Computed values

Calculations on Hf2ZrGa3Al6 (Fmmm) (at a pressure of 2 GPa) with r2SCAN yield a lowest q = 0 optical phonon frequency ν_opt (minus sign if imaginary) of 72.51 1/cm.
Calculations on BaCd2Sb (P4mm) with PET-OMat-S (machine-learned potential) yield an E_f of -0.36 eV/atom.
Calculations on chalcopyrite ZnGeAs2 (I-42d) (+2.4% isotropic strain within the (001) plane) with PET-OMAD-S (machine-learned potential) yield a lowest q = 0 optical phonon frequency ν_opt (minus sign if imaginary) of 72.08 1/cm.
Calculations on RhAlBr6 (C2) with r2SCAN yield a theoretical minimum vertical band gap of 1.998 eV.
Calculations on KHS (P2_1/m) (+2.4% isotropic strain within the (001) plane) with PBEsol yield an elastic strain energy of 2.867 meV atom⁻¹ and an average of the two in-plane principal stresses (tension taken as positive) of 0.800 GPa.
Calculations on VPd2Ni2 (C2/m) with PET-OMat-S (machine-learned potential) yield a lowest q = 0 optical phonon frequency ν_opt (minus sign if imaginary) of 149.8 1/cm.
With PET-OMat-S (machine-learned potential), we obtain for GaAl2PAs2 (I-4m2) (remark: without LO-TO splitting) a top zone-centre optical mode of 406 1/cm.
Calculations on ScTaO4 (I-4m2) with r2SCAN yield an average electron effective mass of 0.52 m_e.
With PBEsol, we obtain for ZrNbMo2Ge2 (P4mm) a D(E) averaged from about 0.2 eV below to about 0.2 eV above EF of 0.643 states/eV per atom, a direction-averaged ωp of 4.449 eV, a Drude plasma frequency for light polarized in the basal plane of 5.012 eV, a Drude ħω_p (c-axis component) of 3.021 eV, a direction-averaged ρλ of 11.57 10⁻¹⁶ Ω m² and a resistivity–mean free path product in the basal plane of 9.617 10⁻¹⁶ Ω m².
Calculations on AgGaGeSe4 (I-4) with HSE06 yield a theoretical E_gap of 2.23 eV. As measured, Ag0.5Ga0.5Ge0.5Se2 (alloy, I-42d) has a band gap of 2.01 eV (UV-Vis diffuse reflectance).
With r2SCAN, we obtain for K2PdPt2Te4 (Fmmm) (remark: doubtful: the cell and its end members may not have kept one structure) a mixing energy relative to K2Pt3Te4 and K2Pd3Te4 in the Fmmm structure of 2.253 meV atom⁻¹.
Calculations on CaTiCu2 (P4/mmm) with LDA yield an E_f of -0.03 eV/atom.
With PBEsol, we obtain for SnSe2O6 (P2_1/c) a mean clamped-ion dielectric constant of 3.666 and a n∞ (orientational average) of 1.915.
With optB88-vdW, we obtain for AuSiAs (R3m) a lowest q = 0 optical phonon frequency ν_opt (minus sign if imaginary) of 80.00 1/cm.
Calculations on IrPS (P2_13) (ε = +3.6% along [001], all other strain components zero) with HSE06 yield a theoretical minimum vertical band gap of 3.043 eV, an elastic strain energy of 26.78 meV atom⁻¹ and an axial stress under uniaxial loading (tensile positive) of 15.24 GPa.
With r2SCAN, we obtain for ScLaInSn (F-43m) a D(E) averaged from about 0.2 eV below to about 0.2 eV above EF of 0.946 states/eV per atom, an average electron speed at the Fermi level of 3.393 10⁵ m/s, a direction-averaged ωp of 4.009 eV and a direction-averaged ρλ of 17.45 10⁻¹⁶ Ω m².
Calculations on scheelite-type ScVO4 (I4_1/a) (+1.5% isotropic strain within the (001) plane) with PBEsol yield a lowest q = 0 optical phonon frequency ν_opt (minus sign if imaginary) of 174.6 1/cm, a mean clamped-ion dielectric constant of 6.143, a n∞ (orientational average) of 2.479 and a signed birefringence (nε − nω) of -0.167.
With LDA, we obtain for Ga3AsSb2 (P3m1) a D(E) averaged from about 0.2 eV below to about 0.2 eV above EF of 0.038 states/eV per atom.
Calculations on Rb2LaBiTe4 (P2/m) (lattice fixed to that of Cs2LaBiTe4) with HISS yield a theoretical E_gap of 2.23 eV.
Calculations on W2RuAg (Cmmm) with HSE06 yield a D(E) averaged from about 0.2 eV below to about 0.2 eV above EF of 0.432 states/eV per atom.
With MACE-MPA-0 (machine-learned potential), we obtain for Ga3AlBi3As (Pm) a polycrystalline shear modulus in the Voigt-Reuss-Hill approximation of 17.51 GPa, a Hill-averaged Young's modulus of 46.52 GPa, a Poisson's ratio (Voigt–Reuss–Hill average) of 0.329, a polycrystalline longitudinal sound velocity of 3.283 km/s, a shear sound speed (polycrystalline) of 1.659 km/s and a Debye temperature ΘD from the average sound velocity of 177.0 K.
With vdW-DF3-opt2, we obtain for SnSi2Ge2O9 (C2) (remark: doubtful) an average electron effective mass of 2.02 m_e.
With HSE06, we obtain for LaTi2MgC (P4/mmm) (remark: doubtful: the cells may be in different spin or electronic states, so their differences needn't come from the stated change) a D(E) averaged from about 0.2 eV below to about 0.2 eV above EF of 0.746 states/eV per atom.
With r2SCAN, we obtain for Be2CdSSe2 (Cmc2_1) (remark: without LO-TO splitting) a top zone-centre optical mode of 525 1/cm.